Calculated properties

We ran HSE06@PBE on vacancy-ordered double perovskite Cl6Cs2Pt in Fm-3m, No. 225 (+0.5% uniaxial strain parallel to [111]) and found that its calculated band-gap energy is 3.41 eV. In experiments on unstrained Cl6Cs2Pt (Fm-3m), the optical gap is 2.16 eV (powder).
We ran PBEsol on trigonal AlAs6Ga3In2 in P3m1, No. 156 and found that its ΔEf is -0.27 eV per atom.
When orthorhombic ordered Hf0.25Zr0.5Ti0.25Si in Pmm2, No. 25 (under 3 GPa pressure) is calculated with SCAN, the calculated band-gap energy is 0.00 eV.
We ran PBEsol on tetragonal FLaO in P4/nmm, No. 129 and found that its ΔEf is -3.81 eV per atom. Measurements on FLaO (R-3m) find a formation enthalpy of -1211 kJ/mol (powder, 298 K, oxide melt drop solution calorimetry).
We ran PBE+D3(BJ) on trigonal I3Sb in P-31m, No. 162 and found that its static dielectric constant κ is 17.5. In the lab, I3Sb (R-3) shows a static permittivity of 9.1 (at 3.75e8 Hz).
We ran GLLB-SC on 3C-CSi (+3% (111) biaxial strain, out-of-plane dimension fixed) and found that its calculated lowest direct bandgap is 5.292 eV. Measurements on unstrained CSi (cubic, F-43m) find a smallest direct gap of 6.0 eV (300 K).
We ran LDA on trigonal C6Cr2Ta3V in P3, No. 143 (remark: doubtful: it includes the strain energy of another functional's geometry) and found that its ΔEf is 0.07 eV per atom.
We ran PET-OMat-S (machine-learned potential) on trigonal Ir2Sn2Tl in P-3m1, No. 164 and found that its ΔEf is 0.04 eV per atom.
We ran PBEsol on CuPt-ordered In0.5Ga0.5Sb (remark: without LO-TO splitting) and found that its highest optical phonon frequency at Γ is 207 cm⁻¹.
When monoclinic AlK2LaTe4 in C2/m, No. 12 is calculated with MACE-MPA-0+D3(BJ) (machine-learned potential), the incompressibility is 31 GPa.
We ran PBEsol on InGaPSb in Pmm2 and found that its Debye temperature from elastic constants is 266.1 K.
We ran PBEsol on δ′-NNb and found that its unit cell dimension a is 2.958 Å, its unit cell dimension c is 5.504 Å, its D_calc is 8.516 g/cm3 and its ⟨dNN⟩ is 2.193 Å. Experiment gives it a = 2.968, c = 5.548 Å (hexagonal). Experiment gives NNb (phase not stated) a density of 8.4 g/cm³ (298 K).
When orthorhombic MoN2Nb in Pmm2, No. 25 (lattice fixed to that of WMoN2) is calculated with rSCAN, the electronic DOS in a window of about ±0.2 eV centered on the Fermi energy is 0.370 states/eV per atom.
When orthorhombic O5Ta2 in Cmmm, No. 65 is calculated with PET-OMAD-S (machine-learned potential), the V/N is 13.8 A^3/atom. In the lab, O5Ta2 (Pmmm) shows a volume of 12.73 Å³/atom (diffraction).
When InScZnO4 in R3m (at 4 GPa) is calculated with LDA, the change in cell volume is -2.244 %.
We ran PBEsol on monoclinic AsNbP3W in Cm, No. 8 (under 4 GPa pressure) and found that its V/N is 15.2 A^3/atom.